formula & symmetry & case & method & remark & mean atomic volume [Å^3/atom] & experimental value \\
\hline
ScIr2Ga & Fm-3m & - & optB86b-vdW & - & 15.1 & - \\
NiPtSn$_8$ & C222, orthorhombic & - & SevenNet-0 (machine-learned potential) & - & 24.0 & - \\
CsVAs$_2$Se$_7$ & C2, monoclinic & - & PBEsol & - & 29.1 & - \\
Ti$_2$MnRh$_2$AuGa$_2$ & P$\bar{4}$m2, tetragonal & - & AM05 & - & 14.0 & - \\
Ti4Nb4Ta4CoCu3 & P-43m & - & r²SCAN & - & 16.0 & - \\
NbSn2 & Fddd & at 4 GPa & SevenNet-0 (machine-learned potential) & - & 21.8 & NbSn2 (Fddd) at ambient pressure: volume = 22.12 Å³/atom (diffraction) \\
Co$_2$Cu$_2$In$_2$BiSb & P1, triclinic & ordered P1 structure with 67% unlike-atom pairs & PBEsol & - & 16.9 & - \\
3R-niobium(IV) sulfide & - & uniaxial strain ε = +2% along [11$\bar{2}$0] & LDA & - & 18.2 & - \\
BaPbBi2 & Cmcm & - & LDA & - & 34.3 & - \\
C$_8$H$_{10}$N$_{14}$O$_4$ & P$\bar{1}$, triclinic & under biaxial strain of +1% in the (001) plane & r2SCAN+D3(BJ) & - & 9.8 & unstrained C8H10N14O4 (P-1): volume = 9.96 Å³/atom (150 K, diffraction) \\
Sc$_4$PSeS$_2$ & P2/m, monoclinic & under biaxial strain of -2% in the (100) plane & PET-OMat-S (machine-learned potential) & - & 18.4 & - \\
NbV$_4$Rh & F$\bar{4}$3m, cubic & uniaxial strain ε = -1.5% along [001] & PBEsol & - & 13.8 & - \\
InSn3 & I-42d & - & r²SCAN & - & 27.4 & - \\
Ge2SnC2 & Ima2 & - & r²SCAN & - & 16.5 & - \\
ordered Sn$_{0.5}$Ge$_{0.5}$InP$_2$ & Fmm2, orthorhombic & - & PET-OMAD-S (machine-learned potential) & - & 23.6 & - \\
MgIrRuFeC & Pmmm & - & HSE06 & not the ground state & 12.9 & - \\
BaAg$_2$Si & P6$_3$/mmc, hexagonal & - & PBEsol & - & 24.6 & - \\
L12 Pt$_3$Ag & Pm$\bar{3}$m, cubic & uniaxial strain ε = +2.25% along [111] & PBEsol & - & 15.4 & unstrained Pt3Ag (Pm-3m): volume = 14.83 Å³/atom (diffraction) \\
Hf$_6$CuTeSe & P$\bar{6}$, hexagonal & - & HSE06 & - & 19.9 & - \\
COSe & R3m, rhombohedral & under 4 GPa pressure & rVV10 & - & 17.7 & - \\
Li2ZnBr2I2 & P1 & - & r²SCAN & - & 31.2 & - \\
Ti2SiPTe2 & P-4m2 & - & LDA & - & 19.0 & - \\
CaPt$_6$B$_2$ & P6/mmm, hexagonal & under 1.5 GPa pressure & PBEsol+SOC & - & 15.9 & - \\
CH$_3$GeNO & Pnma, orthorhombic & under 2 GPa pressure & r2SCAN+D3(BJ) & - & 10.9 & - \\
CaLu3Se4 & Cmmm & - & SevenNet-0 (machine-learned potential) & - & 23.4 & - \\
C$_{10}$H$_{12}$Br$_2$CuN$_4$O$_2$ & P$\bar{1}$, triclinic & under 4 GPa pressure & r2SCAN+D3(BJ) & - & 8.9 & C10H12Br2CuN4O2 (P-1) at ambient pressure: volume = 10.84 Å³/atom (123 K, diffraction) \\
C$_5$H$_6$N$_2$O$_4$ & P$\bar{1}$, triclinic & under biaxial strain of +3% in the (010) plane & r2SCAN+D3(BJ)-ATM & - & 9.7 & unstrained C5H6N2O4 (P-1): volume = 9.88 Å³/atom (293 K, diffraction) \\
BiInF6 & R-3 & - & HSE06 & doubtful: it relaxed to a cell whose proportions differ from the given one's by over 8% & 19.6 & - \\
TiRuRhAl & F$\bar{4}$3m, cubic & under biaxial strain of +2.4% in the (110) plane & LDA & - & 13.8 & - \\
Ta$_3$Mo$_2$Rh & P4/mmm, tetragonal & - & SevenNet-l3i5 (machine-learned potential) & - & 16.7 & - \\
Gd$_4$BiSbS$_4$ & P4/mmm, tetragonal & - & PBEsol & - & 26.4 & - \\
HfBi$_2$Sb & Cmc2$_1$, orthorhombic & - & HSE06 & - & 26.4 & - \\